Simulation summary

According to PBEsol, AgGa2S3I [Cm, No. 8] has a lowest optical phonon at the zone centre (negative if imaginary) of 25.49 cm⁻¹.
At the PBEsol+SOC level, UFe2Ge2 [I4/mmm, No. 139] (remark: doubtful) shows a net magnetic moment of 0.00 μB per atom.
According to LDA, Ir2HgGa [Fm-3m] (remark: without LO-TO splitting) has a highest zone-center phonon frequency of 179 cm⁻¹.
At the PET-OMat-S (machine-learned potential) level, NbPt2Ni [I4/mmm, No. 139] shows a lowest optical phonon at the zone centre (negative if imaginary) of 110.1 cm⁻¹.
At the HSE06 level, Ni2Cu4Al9 [P-3m1, No. 164] (at 5 GPa) shows a calculated band gap of 0.00 eV.
At the PBEsol level, Hf3FeCo2 [P-3m1] shows a lattice constant a of 4.394 Å, a lattice constant c of 10.76 Å, a density of 13.09 g/cm³, a mean distance to the nearest neighbour of 2.681 Å, a shortest distance from Hf to its first shell of neighbours of 2.676 Å and a longest distance from Hf to its first shell of neighbours of 2.704 Å.
According to r2SCAN, W2Ru [Cmcm, No. 63] has a density of 17.04 g/cm³, a mean distance to the nearest neighbour of 2.709 Å, a lattice constant a of 3.857 Å, a lattice constant b of 12.16 Å, a lattice constant c of 3.897 Å and a mean distance from the Ru site to its 8 nearest neighbours of 2.742 Å.
According to PET-MAD-S 1.6 (machine-learned potential), CdAt2 [I-42d, No. 122] (remark: doubtful: it relaxed to a cell whose proportions differ from the given one's by over 8%) has a volume of 43.7 Å³ per atom.
At the PBEsol+DMFT level, Ru4Ag2CuNi5 [Cm, No. 8] (Cm order with 33% unlike pairs) shows a largest lasting moment of a d shell in the paramagnet of 0.560 μB, a largest instantaneous moment of a d shell of 1.637 μB and a mass enhancement of the quasiparticles of 1.658.
According to PBEsol+DMFT, Hf2PdSi2 [P4/mbm, No. 127] has a largest lasting moment of a d shell in the paramagnet of 0.012 μB, a largest instantaneous moment of a d shell of 0.807 μB and a mass enhancement of the quasiparticles of 1.007.
According to PBEsol, Ba4AgYO6 [Cmcm, No. 63] (at 20 GPa) has a volume of 15.2 Å³ per atom.
According to r²SCAN+D3(BJ), C9H5N [P-1, No. 2] (+0.75% biaxial strain in the (001) plane) has a calculated band gap of 3.08 eV.
According to HSE06, NaAu3ZrTe4 [P-42m] (-3.6% biaxial strain in the (100) plane) has a calculated band gap of 1.46 eV.
At the SevenNet-l3i5 (machine-learned potential) level, CoPd2PtNi4 [P4/mmm, No. 123] shows a lowest optical phonon at the zone centre (negative if imaginary) of 78.55 cm⁻¹.
At the PET-OMat-S (machine-learned potential) level, V11Ni [Immm, No. 71] shows a formation energy of -0.05 eV per atom.
At the HSE06 level, Sc2Se2Te [Immm, No. 71] (-1% biaxial strain in the (001) plane) shows a longest distance from Te to its first shell of neighbours of 2.897 Å and a strain normal to the (001) plane of 0.788 %.
At the LDA level, Hf3Zr3CoSb2 [P-62m, No. 189] shows a volume of 19.8 Å³ per atom.
According to MACE-MPA-0 (machine-learned potential), SrAg2Te2 [P-3m1, No. 164] has a formation energy of -0.76 eV per atom.
At the PET-OMAD-S (machine-learned potential) level, Zr6FeGaSn [P-6] (-3% biaxial strain in the (0001) plane) shows an energy relative to the unstrained cell of 10.16 meV/atom and a mean in-plane stress, positive in tension of -2.096 GPa.
At the HSE06 level, VCu [P4/mmm, No. 123] (on the lattice of VNi) shows a calculated band gap of 0.00 eV.
According to r²SCAN+D3(BJ), W3MoSe6Te2 [Pmm2, No. 25] (+6.75% shear strain between [010] and [001]) has a mean distance to the nearest neighbour of 2.559 Å, a shortest distance from Se to its first shell of neighbours of 2.518 Å and a longest distance from Se to its first shell of neighbours of 2.549 Å.
At the PBEsol level, CaIn2SiO6 [Cc, No. 9] (-2.4% biaxial strain in the (001) plane) (remark: doubtful) shows a hole mass (harmonic mean over directions) of 1.859 m_e.
According to PET-OMAD-S (machine-learned potential), ZrTe [P-6m2] (+2.4% uniaxial strain along [11-20]) has a volume of 23.7 Å³ per atom. In experiments on unstrained ZrTe (P-6m2), the volume is 23.63 Å³/atom (diffraction).
According to HSE06, L12 Ni3Fe (+4.5% biaxial strain in the (111) plane) has a volume of 12.1 Å³ per atom. When unstrained Ni3Fe (Pm-3m) is measured, the volume is 11.14 Å³/atom (diffraction).